DFT results

MnCoNiLi3O6 [C2, monoclinic] was studied in vdW-DF2, where its spin magnetic moment of Ni equals 1.47 μB and its spin magnetic moment of Mn equals 2.44 μB. nickel thiophosphate (NiPS3) [C2/m, monoclinic] was studied in r2SCANh, where its spin magnetic moment of Ni equals 1.52 μB. In the lab, NiPS3 (C2/m) shows an ordered moment of 1.05 μB (monoclinic layered honeycomb, for Ni, quoted from earlier experiment).